* Cd₆SeTe₅ (space group Cmmm): DFT-PBEsol calculated band gap 0.00 eV
* ordered Hf₀.₅Zr₀.₅SiO₄ (space group I4̄m2), +1.5% biaxial strain in the (001) plane: PBE0@PBE calculated band gap 7.73 eV
* K₂YAgBr₆ (space group Fm3̄m): DFT (LDA) calculated band gap 2.77 eV
* ordered Ge₀.₇₅Si₀.₂₅O₂ (space group Cmmm), +2% biaxial strain in the (001) plane: SCAN calculated band gap 2.65 eV
* MgGeO₂ (space group P4mm), at 6 GPa: DFT (LDA) calculated band gap 1.09 eV
* TaZrN₂ (space group P3m1), at 3 GPa: DFT-PBE calculated band gap 0.00 eV
* ordered Mg₀.₅Zn₀.₅TiO₃ (space group R3), -0.5% biaxial strain in the (0001) plane: WC calculated band gap 3.26 eV
* Al3B5N8 (space group Pm): PBE+D3(BJ) calculated band gap 1.33 eV
* TiSiC₂ (space group P6₃mc), on the lattice of HfSiC2: PBE0 calculated band gap 2.66 eV
* ordered LiTa₀.₅Nb₀.₅O₃ (space group R3), +2% biaxial strain in the (0001) plane, other dimensions held: HSE06@PBE calculated band gap 5.38 eV
* rocksalt zinc(II) oxide (space group Fm3̄m): GW (G0W0@PBE) calculated band gap 1.97 eV [observed: ZnO (P63mc): band gap 3.44 eV]
* AgCl, sheet: DFT-HSE06 calculated band gap 3.27 eV
* Cu₃In₂GaO₆ (space group C2/m): DFT-PBE calculated band gap 0.55 eV
* SrHfO3 (space group Imma), -0.5% uniaxial strain along [100]: HSE06@PBE calculated band gap 5.85 eV [observed: unstrained SrHfO3 (cubic perovskite, Pm-3m): band gap 6.1 eV]
* rhombohedral barium titanium oxide (space group R3m), +1.6% biaxial strain in the (0001) plane: optB86b-vdW+U (remark: doubtful) calculated band gap 2.04 eV [observed: BaTiO3 (P4mm): band gap 3.1 eV (undoped, approximate)]
* hafnium orthosilicate (HfSiO₄) (space group I4̄m2), +1.5% biaxial strain in the (001) plane: HSE06@PBE calculated band gap 5.96 eV [observed: unstrained HfSiO4 (amorphous): band gap 6.0 eV]
* Sr₂GaVO₆ (space group Fm3̄m): DFT-HSE06 calculated band gap 2.81 eV
* YbIn₂Sb₂ (space group P3̄m1): DFT-PBEsol (remark: 4f levels left out) calculated band gap 0.00 eV
* MoSSe, ultrathin sheet: revPBE calculated band gap 1.46 eV
* GaAl₂N₃ (space group P3m1): HSE06@PBE calculated band gap 4.34 eV [observed: GaAl2N3 (alloy, P63mc): band gap 4.87 eV (film, optical transmittance and reflectance)]
* cadmium(II) iodide (CdI₂), ultrathin sheet: vdW-DF-C09 calculated band gap 2.72 eV
* Cu₂SnTe₃ (space group Cc): DFT (LDA) calculated band gap 0.00 eV
* A-type lutetium(III) oxide, +1.5% biaxial strain in the (0001) plane, other dimensions held: HSE06@PBE calculated band gap 5.61 eV [observed: unstrained Lu2O3 (Ia-3): band gap 5.5 eV]
* hexagonal CsMgCl3 (space group P63/mmc): PBE0@PBE calculated band gap 7.21 eV [observed: band gap 8.5 eV]